Calculated properties

## GeHf2N4 [Pm, No. 6]
LDA results
calculated smallest direct gap: 1.550 eV

## rock-salt BiSe, at 2 GPa
PBE results
density of states N(E) averaged over approximately EF ± 0.2 eV: 0.733 states/eV per atom
Fermi-surface average of vF: 9.730 10⁵ m/s

## AgAl [P-3m1, No. 164]
rev-vdW-DF2 results
remark: doubtful
Fermi-surface average of vF: 7.228 10⁵ m/s

## ordered Ga0.5Al0.5P [P3m1, No. 156], +1.6% uniaxial strain along [0001], other dimensions held
PBE results
CBM effective mass: 0.29 m0

## ordered ZnS0.5Se0.5 [P3m1, No. 156]
HSE06 results
calculated smallest direct gap: 2.456 eV

## BaNi2P2 [I4/mmm, No. 139], -2% biaxial strain in the (001) plane
LDA results
density of states N(E) averaged over approximately EF ± 0.2 eV: 0.759 states/eV per atom

## ordered CdS0.25Se0.25Te0.5 [Pm, No. 6], -2.4% biaxial strain in the (001) plane
HSE06 results
calculated smallest direct gap: 0.683 eV

## Al3O6Sc [R-3, No. 148]
rigid-ion Morse (force field) results
B0: 253 GPa

## O6Pb2SnTi [P4mm, No. 99]
HSE06 results
calculated Eg: 3.50 eV

## BaCTeZn2 [P3m1, No. 156]
PBE results
formation energy per atom: -0.04 eV/atom

## demicheleite-(Br) (BiBrS), +1.5% uniaxial strain along [010]
PBE+D3(BJ) results
calculated Eg: 1.84 eV
lab value: unstrained BiBrS (SbSI type, Pnma): band gap 1.88 eV

## LaPb3Rh [I4mm, No. 107]
WC results
average volume per atom: 27.0 Å³ per atom

## Cu3Au-type Ag3Au
PBE results
B0: 107 GPa

## Na3Cu5O4 [Cm]
PBEsol results
formation energy per atom: -0.76 eV/atom

## rutile TiO2 [P42/mnm], +1% biaxial strain in the (001) plane
AM05 results
average volume per atom: 10.6 Å³ per atom
lab value: unstrained TiO2 (P42/mnm): volume 10.39 Å³/atom (300 K, diffraction)

## marcasite-type FeSe2 [Pnnm]
PBEsol results
average volume per atom: 16.0 Å³ per atom
lab value: volume 16.48 Å³/atom (50 K, diffraction)

## ordered MgS0.25Se0.25Te0.5 [Cm, No. 8]
r2SCAN+D4 results
remark: doubtful: it includes the strain energy of another functional's geometry
formation energy per atom: -1.29 eV/atom

## Al8CoCu3 [C2, No. 5]
PBEsol results
mass per unit volume: 4.547 g/cm³
average nearest-neighbor distance: 2.446 Å
a-axis lattice constant: 7.586 Å
length of lattice vector b: 5.947 Å
c-axis lattice parameter: 7.744 Å
lattice parameter β (conventional cell): 103.3 degrees

## hcp Ni [P63/mmc, No. 194], +1.6% uniaxial strain along [1-100]
LDA results
net spin moment: 0.65 μB/atom
lab value: unstrained Ni (fcc, Fm-3m): saturation moment per atom 0.604 μB (0 K)

## Y3In5N8 [Cmm2]
GLLB-SC results
remark: doubtful
hole effective mass (harmonic mean over directions): 0.621 m0

## GeBi3SbTe7 [P3m1]
LDA results
formation energy per atom: -0.16 eV/atom

## B2Fe3Ni [Fmm2, No. 42]
PBEsol results
density of states N(E) averaged over approximately EF ± 0.2 eV: 0.747 states/eV per atom
spin polarization near EF: -17.66 %
largest atomic spin magnetic moment: 1.968 μ_B

## BiSbN2F2, sheet
r2SCAN+rVV10 results
calculated smallest direct gap: 2.433 eV

## layered perovskite MoO4Sr2, +1.6% biaxial strain in the (100) plane, other dimensions held
PBE results
density of states N(E) averaged over approximately EF ± 0.2 eV: 0.365 states/eV per atom